When Si₃GeSn₂ in P3m1 is calculated with PET-OMat-S (machine-learned potential), the elastic constant C44 is 23.30 GPa, the Poisson's ratio (Hill average) is 0.319, the Vickers hardness (empirical estimate) is 3.337 GPa, the longitudinal speed of sound in a polycrystal is 4.408 km/s, the transverse speed of sound in a polycrystal is 2.271 km/s and the elastic Debye temperature is 257.3 K. When magnesium silicon nitride in P3m1 is calculated with PET-OMat-S+D3(BJ) (machine-learned potential), the elastic constant C44 is 65.07 GPa. When NiRh₂ in I4/mmm is calculated with MACE-MPA-0 (machine-learned potential), the elastic constant C44 is 143.5 GPa, the Poisson's ratio (Hill average) is 0.300, the longitudinal speed of sound in a polycrystal is 5.951 km/s, the transverse speed of sound in a polycrystal is 3.181 km/s and the elastic Debye temperature is 446.8 K. We ran PBEsol on fcc ruthenium metal and found that its elastic constant C44 is 275.9 GPa, its Poisson's ratio (Hill average) is 0.248, its longitudinal speed of sound in a polycrystal is 7.043 km/s, its transverse speed of sound in a polycrystal is 4.074 km/s and its elastic Debye temperature is 567.3 K. Experiment gives Ru (P63/mmc) a transverse speed of sound of 3.93 km/s (single crystal, 295 K). Experiment gives Ru (hcp, P63/mmc) a Poisson's ratio of 0.25 (298 K, annealed) and a longitudinal speed of sound of 6534 m/s. Experiment gives Ru (hexagonal, P63/mmc) a Debye temperature of 600 K. When GaAlPSb in R3m is calculated with MACE-MPA-0 (machine-learned potential), the elastic constant C44 is 27.22 GPa. When CsNiP₃O₉ in R3 is calculated with MACE-MPA-0 (machine-learned potential), the elastic constant C44 is 34.92 GPa, the Poisson's ratio (Hill average) is 0.225, the longitudinal speed of sound in a polycrystal is 5.269 km/s, the transverse speed of sound in a polycrystal is 3.139 km/s and the elastic Debye temperature is 405.8 K. When La₄Zr₃O₁₂ in R3̄ is calculated with MACE-MPA-0 (machine-learned potential), the elastic constant C44 is 70.80 GPa. We ran PET-OMat-S (machine-learned potential) on Sc₃InAlN₅ in R3m and found that its elastic constant C44 is 97.93 GPa, its Poisson's ratio (Hill average) is 0.256, its longitudinal speed of sound in a polycrystal is 8.221 km/s, its transverse speed of sound in a polycrystal is 4.711 km/s and its elastic Debye temperature is 696.1 K. When Ca₂Sb in I4/mmm (on the lattice of La2Sb) is calculated with r2SCAN, the elastic constant C44 is 23.65 GPa, the Poisson's ratio (Hill average) is 0.141, the longitudinal speed of sound in a polycrystal is 4.152 km/s, the transverse speed of sound in a polycrystal is 2.683 km/s and the elastic Debye temperature is 273.3 K. When YScGaN₃ in P3m1 is calculated with PET-OMat-S (machine-learned potential), the elastic constant C44 is 60.99 GPa. When In₃PAs₂ in P3m1 is calculated with PBE (remark: doubtful), the elastic constant C44 is 22.92 GPa, the Poisson's ratio (Hill average) is 0.296, the Vickers hardness (empirical estimate) is 3.713 GPa, the longitudinal speed of sound in a polycrystal is 4.077 km/s, the transverse speed of sound in a polycrystal is 2.196 km/s and the elastic Debye temperature is 238.9 K. When In₂GaSb₃ in I4̄m2 is calculated with LDA, the elastic constant C44 is 31.87 GPa, the Poisson's ratio (Hill average) is 0.283, the Vickers hardness (empirical estimate) is 3.749 GPa, the longitudinal speed of sound in a polycrystal is 3.761 km/s, the transverse speed of sound in a polycrystal is 2.069 km/s and the elastic Debye temperature is 216.9 K. When AuGaAl in F-43m is calculated with r2SCAN, the elastic constant C44 is 43.41 GPa, the Poisson's ratio (Hill average) is 0.369, the longitudinal speed of sound in a polycrystal is 4.160 km/s, the transverse speed of sound in a polycrystal is 1.893 km/s and the elastic Debye temperature is 240.9 K. We ran PET-OMat-S (machine-learned potential) on C₄Si in R3̄m and found that its elastic constant C44 is 239.9 GPa, its Poisson's ratio (Hill average) is 0.147, its Vickers hardness (empirical estimate) is 38.92 GPa, its longitudinal speed of sound in a polycrystal is 13.73 km/s, its transverse speed of sound in a polycrystal is 8.829 km/s and its elastic Debye temperature is 1465 K. When alpha-quartz GeO2 in P3121 is calculated with PET-OMat-S (machine-learned potential), the elastic constant C44 is 34.41 GPa, the Poisson's ratio (Hill average) is 0.210, the longitudinal speed of sound in a polycrystal is 4.295 km/s, the transverse speed of sound in a polycrystal is 2.601 km/s and the elastic Debye temperature is 351.8 K. As measured, it has a C44 of 37 GPa (single crystal, Brillouin scattering), a longitudinal speed of sound of 4.1 km/s (α-quartz, polycrystal) and a transverse speed of sound of 2.55 km/s (α-quartz, polycrystal). As measured, GeO2 (amorphous) has a Poisson's ratio of 0.21 and a Debye temperature of 307 K (from elastic constants, sound velocities). When Ta3S4 in P63/m is calculated with SevenNet-l3i5 (machine-learned potential), the elastic constant C44 is 54.63 GPa, the Poisson's ratio (Hill average) is 0.274, the longitudinal speed of sound in a polycrystal is 4.360 km/s, the transverse speed of sound in a polycrystal is 2.434 km/s and the elastic Debye temperature is 301.2 K.